{"compound": "BeCd3O4", "space_group": "#121", "system": "on the lattice of BeZn3O4", "method": "r2SCAN+D3(BJ)", "remark": "doubtful", "mean electronic relative permittivity": 4.865, "long-wavelength refractive index (mean over directions)": 2.206}
{"compound": "CsPdBr3", "space_group": "#12", "method": "PBEsol", "remark": "doubtful", "mean electronic relative permittivity": 4.031, "long-wavelength refractive index (mean over directions)": 2.008}
{"compound": "Ca3La4O9", "space_group": "#155", "method": "r2SCAN+D4", "mean electronic relative permittivity": 3.829, "long-wavelength refractive index (mean over directions)": 1.957, "birefringence (extraordinary less ordinary index)": -0.014}
{"compound": "Ga4AlP3As2", "space_group": "#160", "system": "+3% biaxial strain in the (10-10) plane, other dimensions held", "method": "PBEsol", "remark": "doubtful", "mean electronic relative permittivity": 11.91, "long-wavelength refractive index (mean over directions)": 3.452}
{"compound": "FrRbLuInI6", "space_group": "F-43m", "method": "r2SCAN", "mean electronic relative permittivity": 3.853, "long-wavelength refractive index (mean over directions)": 1.963, "birefringence (extraordinary less ordinary index)": 0.000}
{"compound": "cubic LaAlO3", "space_group": "Pm-3m", "method": "PBEsol", "mean electronic relative permittivity": 4.870, "long-wavelength refractive index (mean over directions)": 2.207, "birefringence (extraordinary less ordinary index)": 0.000, "experiment": "LaAlO3 (R-3c): refractive index 2 (single crystal, at 611 nm); LaAlO3 (perovskite, R-3c): electronic permittivity 4.51 (single crystal, FTIR reflectivity with factorized TO-LO fit)"}
{"compound": "GaAlS3", "space_group": "#9", "method": "r2SCAN+D3(BJ)", "mean electronic relative permittivity": 4.947, "long-wavelength refractive index (mean over directions)": 2.224}
{"compound": "Ba2Sr2SbBr5", "space_group": "Immm", "method": "r2SCAN", "mean electronic relative permittivity": 3.868, "long-wavelength refractive index (mean over directions)": 1.967}
{"compound": "Ba2Pb3SnS6", "space_group": "#5", "method": "PBEsol", "remark": "doubtful", "mean electronic relative permittivity": 11.00, "long-wavelength refractive index (mean over directions)": 3.317}
{"compound": "wurtzite ZnTe", "space_group": "#186", "system": "+1.2% biaxial strain in the (10-10) plane", "method": "AM05+U", "remark": "doubtful", "mean electronic relative permittivity": 8.283, "long-wavelength refractive index (mean over directions)": 2.878, "experiment": "unstrained ZnTe (F-43m): electronic permittivity 7.28 (300 K); unstrained ZnTe (cubic, point group -43m, F-43m): refractive index 3.06 (single crystal, at 589 nm)"}
{"compound": "ZnTlAlSe3Te", "space_group": "#1", "method": "r2SCAN", "remark": "doubtful", "mean electronic relative permittivity": 8.928, "long-wavelength refractive index (mean over directions)": 2.988}
{"compound": "CaS3", "space_group": "#41", "system": "-1.5% biaxial strain in the (001) plane", "method": "r2SCAN+D3(BJ)-ATM", "remark": "doubtful", "mean electronic relative permittivity": 5.720, "long-wavelength refractive index (mean over directions)": 2.392}
{"compound": "Ga2SiO5", "space_group": "#58", "method": "PBEsol", "mean electronic relative permittivity": 3.288, "long-wavelength refractive index (mean over directions)": 1.813}
{"compound": "Lu2Si2Se7", "space_group": "#12", "method": "r2SCAN+D3(BJ)", "mean electronic relative permittivity": 7.014, "long-wavelength refractive index (mean over directions)": 2.648}
{"compound": "calcium ferrite-type SrSc2O4", "method": "r2SCAN", "mean electronic relative permittivity": 4.186, "long-wavelength refractive index (mean over directions)": 2.046}
{"compound": "Sr2ScBiO6", "space_group": "R-3", "method": "LDA", "mean electronic relative permittivity": 4.866, "long-wavelength refractive index (mean over directions)": 2.206, "birefringence (extraordinary less ordinary index)": -0.021}
{"compound": "CaTiN2", "space_group": "P4/nmm", "method": "r2SCAN", "remark": "doubtful: two programs disagree under PBEsol", "mean electronic relative permittivity": 7.386, "long-wavelength refractive index (mean over directions)": 2.718}
{"compound": "AgSbTe2", "space_group": "Pnma", "method": "PBEsol", "remark": "doubtful", "mean electronic relative permittivity": 20.85, "long-wavelength refractive index (mean over directions)": 4.566}
{"compound": "AgGeP", "space_group": "#160", "method": "PBEsol", "remark": "doubtful", "mean electronic relative permittivity": 13.55, "long-wavelength refractive index (mean over directions)": 3.682}
{"compound": "Ga4Se3S5", "space_group": "#1", "method": "PBEsol", "remark": "doubtful", "mean electronic relative permittivity": 8.620, "long-wavelength refractive index (mean over directions)": 2.936}
{"compound": "LaCO", "space_group": "#12", "method": "r2SCAN+D3(BJ)", "mean electronic relative permittivity": 4.339, "long-wavelength refractive index (mean over directions)": 2.083}
{"compound": "GaAl3P3N", "space_group": "#25", "method": "r2SCAN", "remark": "doubtful", "mean electronic relative permittivity": 7.920, "long-wavelength refractive index (mean over directions)": 2.814}
{"compound": "Ba2SnS3", "space_group": "C2/c", "method": "PBEsol", "mean electronic relative permittivity": 6.904, "long-wavelength refractive index (mean over directions)": 2.628}
{"compound": "MgCdHgTe3", "space_group": "Cm", "method": "PBEsol", "remark": "doubtful", "mean electronic relative permittivity": 9.112, "mean lattice thermal conductivity at 300 K [W/(m K)]": 1.714, "mean lattice thermal conductivity at 300 K with a single isotope of each element [W/(m K)]": 1.724, "long-wavelength refractive index (mean over directions)": 3.018}
{"compound": "CsHSe", "space_group": "#2", "method": "r2SCAN", "mean electronic relative permittivity": 2.847, "long-wavelength refractive index (mean over directions)": 1.687}
{"compound": "Li4Sr3SnPbN6", "space_group": "#8", "method": "r2SCAN", "mean electronic relative permittivity": 5.903, "long-wavelength refractive index (mean over directions)": 2.430}
{"compound": "LiMgH3", "space_group": "#161", "method": "PBEsol", "mean electronic relative permittivity": 4.156, "long-wavelength refractive index (mean over directions)": 2.039, "birefringence (extraordinary less ordinary index)": 0.014}
{"compound": "Sc2InYN4", "space_group": "#10", "method": "N12", "remark": "doubtful", "mean electronic relative permittivity": 10.59, "long-wavelength refractive index (mean over directions)": 3.254}
{"compound": "Cs2ThI4Br2", "space_group": "C2/m", "method": "PBEsol", "mean electronic relative permittivity": 3.692, "long-wavelength refractive index (mean over directions)": 1.921}
{"compound": "Na2PbGeS4", "space_group": "#121", "method": "PBEsol", "mean electronic relative permittivity": 6.526, "long-wavelength refractive index (mean over directions)": 2.555, "birefringence (extraordinary less ordinary index)": 0.444}
{"compound": "Ag4I3Cl", "space_group": "#221", "method": "r2SCAN", "mean electronic relative permittivity": 5.941, "long-wavelength refractive index (mean over directions)": 2.437, "birefringence (extraordinary less ordinary index)": 0.000}
{"compound": "InGaPoSe2", "space_group": "#9", "method": "PBEsol", "remark": "doubtful", "mean electronic relative permittivity": 8.265, "long-wavelength refractive index (mean over directions)": 2.875}